First-principles data

Ga₂NAs, thin (11-20)-oriented layer, ≈7-Å-thick layer with the outermost As substituted by P, indices in the ordered crystal's lattice basis
functional: HSE06
calculated smallest valence-to-conduction band gap at the same k-point: 1.349 eV

B₂NP [R3m], (11-20) slab, 8.7 Å slab
functional: r2SCAN
calculated smallest valence-to-conduction band gap at the same k-point: 1.301 eV

gamma-GaSe [R3m], 2D sheet, N = 3 layers
functional: HSE06@PBE
calculated smallest valence-to-conduction band gap at the same k-point: 2.121 eV
observed: GaSe (R3m): band gap 2.3 eV (film, doped, 3 layers, 77 K, Scanning tunnelling spectroscopy)

Mg₄S₂SeTe [P3m1], (11-20) slab, 4.2 Å slab
functional: HSE06
calculated smallest valence-to-conduction band gap at the same k-point: 4.066 eV

ScAlN₂ [P4/mmm], (110) slab, 8.6 Å slab
functional: LDA
calculated smallest valence-to-conduction band gap at the same k-point: 1.270 eV

SrCd2As2 [P-3m1], (10-11) surface, 10.2 Å film
functional: HSE06@PBE
calculated smallest valence-to-conduction band gap at the same k-point: 1.253 eV

orthorhombic Ag₂SO₄, (010) slab, 11.3 Å slab
functional: PBEsol
calculated smallest valence-to-conduction band gap at the same k-point: 1.428 eV

Sn₂GeSe₆ [R-3]
functional: PBE+D3(BJ)
calculated smallest valence-to-conduction band gap at the same k-point: 0.485 eV

MoAsF [R3m], 2D sheet, 1-layer
functional: PBE
calculated smallest valence-to-conduction band gap at the same k-point: 1.479 eV

NbVO₅ [Cm], (010) slab, 7.4 Å slab
functional: PBE0+D3(BJ)-ATM
calculated smallest valence-to-conduction band gap at the same k-point: 4.297 eV

MgPbO₂ [P4mm]
functional: PBE+D3(BJ)
calculated smallest valence-to-conduction band gap at the same k-point: 2.367 eV

MgZn₃O₄ [Cm]
functional: PBE0@PBE
calculated smallest valence-to-conduction band gap at the same k-point: 3.748 eV
observed: Mg0.25Zn0.75O (alloy, wurtzite, P63mc): band gap 3.8 eV (film, 300 K, optical absorption)

YSeH [P-6m2], (11-20) surface, 3.8 Å film
functional: PBE
calculated smallest valence-to-conduction band gap at the same k-point: 0.974 eV

PbSnTe₂ [P4/mmm], (110) slab, 12.7 Å slab
functional: HSE06
calculated smallest valence-to-conduction band gap at the same k-point: 1.090 eV

Sr₂HfZrO₆ [I4/m]
functional: PBE
calculated smallest valence-to-conduction band gap at the same k-point: 3.886 eV

SrZn₂As₂ [P-3m1], (11-20) slab, 4.3 Å slab
functional: optB88-vdW
calculated smallest valence-to-conduction band gap at the same k-point: 1.559 eV

Ca₂NI [R-3m]
functional: HSE06@PBE
calculated smallest valence-to-conduction band gap at the same k-point: 3.574 eV

CdI2-type MgI₂ [P-3m1], 2D sheet, 1-layer
functional: LDA
calculated smallest valence-to-conduction band gap at the same k-point: 4.078 eV

CdIn₄As₄S [R3m], (11-20) slab, 8.7 Å slab
functional: PBE+D3(BJ)
calculated smallest valence-to-conduction band gap at the same k-point: 0.879 eV

PbSeO₃ [P2₁/m]
functional: HSE06@PBE
calculated smallest valence-to-conduction band gap at the same k-point: 3.904 eV
observed: band gap 3.17 eV

InGaS₂ [P3m1]
functional: PBE+D3(BJ)
calculated smallest valence-to-conduction band gap at the same k-point: 0.953 eV

SnSiO₄ [Cmmm], (010) slab, 9.8 Å slab
functional: HSE06@PBE
calculated smallest valence-to-conduction band gap at the same k-point: 2.959 eV

KO₃Cl phase II [R3m], (11-20) slab, 14.3 Å slab
functional: HSE06@PBE
calculated smallest valence-to-conduction band gap at the same k-point: 6.931 eV
observed: bulk KO3Cl (P21/m): band gap 8.0 eV (reflection and photoemission yield spectra)

3C-SiC [F-43m], (110) slab, hydrogen-terminated film, 12.4 Å thick
functional: LDA
calculated smallest valence-to-conduction band gap at the same k-point: 1.769 eV
observed: bulk SiC (cubic, F-43m): smallest direct gap 6.0 eV (300 K)

beta-Ge3N4 [P63/m]
functional: HSE06@PBE
calculated smallest valence-to-conduction band gap at the same k-point: 3.640 eV

InGaSe2 [P-3m1], sheet, 2 layers
functional: r²SCAN+D3(BJ)
calculated smallest valence-to-conduction band gap at the same k-point: 1.493 eV

BiSb3Se3Te3 [Cm]
functional: HSE06@PBE
calculated smallest valence-to-conduction band gap at the same k-point: 0.298 eV

K₂PdO₂ [Immm], (010) slab, 10.5 Å slab
functional: LDA
calculated smallest valence-to-conduction band gap at the same k-point: 0.231 eV

alpha-cristobalite-like CO₂, (001) slab, 12.7 Å slab
functional: WC
calculated smallest valence-to-conduction band gap at the same k-point: 5.437 eV

WMoS₄ [Pm], 2D sheet, 1-layer
functional: HSE06@PBE
calculated smallest valence-to-conduction band gap at the same k-point: 2.372 eV
observed: bulk WMoS4 (alloy, P63/mmc): smallest direct gap 1.92 eV (80 K, reflectance)

AlN, (10-10) slab, 10.8 Å slab
functional: r2SCAN
calculated smallest valence-to-conduction band gap at the same k-point: 3.269 eV
observed: bulk AlN (P63mc): band gap 6.28 eV

Na₂Mg₂SbAs [Pmma], (110) slab, 4.5 Å slab
functional: HSE06
calculated smallest valence-to-conduction band gap at the same k-point: 1.581 eV